Calculations on ordered AlP0.5As0.25Sb0.25 (R3m) (+1.5% isotropic strain within the (0001) plane) with GFN1-xTB (tight binding) yield a volume per atom of 22.7 Å3/atom.
With optB88-vdW, we obtain for Ag2ZnSn intermetallic (I-4m2) a volume per atom of 19.9 Å3/atom.
With PBEsol, we obtain for SrMn2C2 (I4/mmm) (remark: doubtful: it relaxed to a cell whose proportions differ from the given one's by over 8%) a volume per atom of 13.1 Å3/atom.
Calculations on KAlSeTe (I212121) (+3.6% uniaxial deformation along [010]) with PBEsol+D3(BJ) yield a volume per atom of 29.8 Å3/atom.
With r²SCAN, we obtain for BaCu2Te2 (I4/mmm) a volume per atom of 25.9 Å3/atom.
With r2SCAN+rVV10, we obtain for the lithium scandium lead oxide LiScPb2O6 (R3) a volume per atom of 12.4 Å3/atom.
With PBEsol, we obtain for Na3TeF (Pm-3m) a volume per atom of 20.4 Å3/atom.
Calculations on L12 TiCo3 (Pm-3m) (+1.2% biaxial strain in the (110) plane) with PET-OMat-S (machine-learned potential) yield a volume per atom of 11.6 Å3/atom. In experiments on unstrained TiCo3 (Pm-3m), the volume is 11.38 Å³/atom (diffraction).
Calculations on the palladium nickel germanide PdNiGe (P4/nmm) (+0.5% uniaxial deformation along [001]) with LDA yield a volume per atom of 13.0 Å3/atom.
With HSE06+D3(BJ), we obtain for SnMoS3Te (P3m1) (at 4 GPa) a volume per atom of 19.1 Å3/atom.
With PET-MAD-S 1.6+D3(BJ) (machine-learned potential), we obtain for ZnSF (C2) a volume per atom of 19.0 Å3/atom.
With HSE06, we obtain for NaAgYInI6 (R3) a volume per atom of 40.6 Å3/atom.